| Compound | Space group | Case | Functional | Remark | Result | measured |
|---|---|---|---|---|---|---|
| hexagonal PbCdSSe | P6₃mc | -2.25% uniaxial strain along [0001] | WC | - | calculated energy band gap 1.0 eV | - |
| MoSeTe | - | ultrathin sheet, -1.2% biaxial strain in its plane | HSE06@PBE | doubtful | ionization energy 5.6 eV | - |
| trigonal CaMg₂Sb₂ | P3̄m1 | +1.2% uniaxial strain along [1-100] | GGA-PBE | - | harmonic average of the effective mass of holes over crystal directions 0.207 mₑ; E_strain 0.829 meV per atom; axial stress under uniaxial loading (tensile positive) 0.776 GPa | - |
| Na4AgF3Br2 | Immm | - | GGA-PBEsol | - | lattice parameter along the a axis 3.593 Å; b lattice parameter 5.468 Å; unit cell dimension c 18.57 Å; crystal density 3.793 g/cm^3; average nearest-neighbour interatomic distance 2.453 Å; d_min(Br–first shell) 2.768 Å | - |
| CdI2-type CoBr₂ | - | - | vdW-DF2 | - | net magnetic moment μ 1.0 μ_B/atom | - |
| Sc2BiSbSe4Te2 | - | sheet, -2% biaxial strain in its plane | GGA-PBEsol | doubtful | ionization energy 4.4 eV | - |
| LiHF2 | R-3m | - | GGA-PBEsol | - | static k value 7 | - |
| Ta2CrCo5B2 | P4/mbm | - | GGA-PBE | - | net magnetic moment μ 0.4 μ_B/atom | - |
| NaMnH4 | Cmmm | - | GGA-PBEsol | - | density of electronic states g(E) within roughly 0.2 eV on either side of the Fermi level 0.205 states/eV per atom; DOS spin polarization near E_F -69.50 %; max. atomic spin moment m_s 2.837 μ_B | - |
| Ta6BSi2 | P-62m | - | GGA-PBE | - | density of electronic states g(E) within roughly 0.2 eV on either side of the Fermi level 1.002 states/eV per atom | - |
| monoclinic Ga₃LuO₆ | Cm | - | PBE+D3 | - | min. optical phonon freq. at Γ (imag. as negative) 73.21 1/cm | - |
| Mg2VCr2O8 | Cmce | - | PBE+U | - | lattice parameter along the a axis 5.918 Å; b lattice parameter 11.80 Å; unit cell dimension c 8.351 Å | - |
| monoclinic ZrHf₃O₈ | P2/m | - | HSE | - | calculated energy band gap 5.5 eV | - |
| orthorhombic Na₂AgCuO₄ | Amm2 | - | PBE+D3(BJ) | - | calculated E_g (direct) 0.828 eV | - |
| cubic BaTiO3 | Pm-3m | - | LDA | - | atomic volume 12 Å³ per atom | volume = 13.14 Å³/atom (298 K, diffraction) |
| trigonal Mg₂Cd₃Zn₃O₈ | P3m1 | +2.4% uniaxial strain along [0001], other dimensions held | GGA-PBEsol | doubtful: the gap is so narrow that the bands may be inverted | electron effective mass 0.11 mₑ | - |
| orthorhombic Zn₂SSe | Amm2 | - | LDA | doubtful: it includes the strain energy of another functional's geometry | E_form -0.4 eV per atom | - |
| rhombohedral In₂Ga₃As₅ | R3m | on the lattice of In2Ga3P5 | AM05 | - | calculated E_g (direct) 0.354 eV | Ga0.6In0.4As (alloy, F-43m): band gap = 0.9 eV (polycrystal, direct, n-type, extrapolated to 0 K, optical absorption) |
| BiP6 | C2/m | +1.5% uniaxial strain along [001] | GGA-PBEsol | - | atomic volume 19 Å³ per atom | - |
| anosovite-type Ta₃N₅ | - | +1.6% biaxial strain in the (001) plane | PET-OMat-S (machine-learned potential) | - | E_strain 9.632 meV per atom; average in-plane stress (tensile positive) 7.243 GPa | - |
| rhombohedral CdZnS₂ | R3m | - | MACE-MPA-0 (machine-learned potential) | - | energy relative to the ordered P4̄m2 structure 14.77 meV per atom | - |
| hexagonal Ru₅Pt | P6̄m2 | - | GGA-PBE | without LO-TO splitting | highest phonon wavenumber at q = 0 (without LO–TO splitting) 260 1/cm | - |
| monoclinic InB₇N₈ | Cm | - | LDA | doubtful: it includes the strain energy of another functional's geometry | E_form -1.1 eV per atom | - |
| rock-salt HfC | Fm3̄m | - | WC | - | density of electronic states g(E) within roughly 0.2 eV on either side of the Fermi level 0.145 states/eV per atom | - |